compound; symmetry; system; functional; remark; result; measured
ZrSiC2; P63mc; +1.5% biaxial strain in the (0001) plane, other dimensions held; GLLB-SC; -; hole mass (harmonic mean over directions) 1.031 m_e; -
SiC; P63/mmc; +1% uniaxial strain along [11-20]; non-SCC DFTB (tight binding); without LO-TO splitting; highest zone-center phonon frequency 1109 cm⁻¹; unstrained SiC (3C (zinc blende), F-43m): highest zone-centre phonon = 797.5 cm⁻¹ (292 K, FTIR reflectance)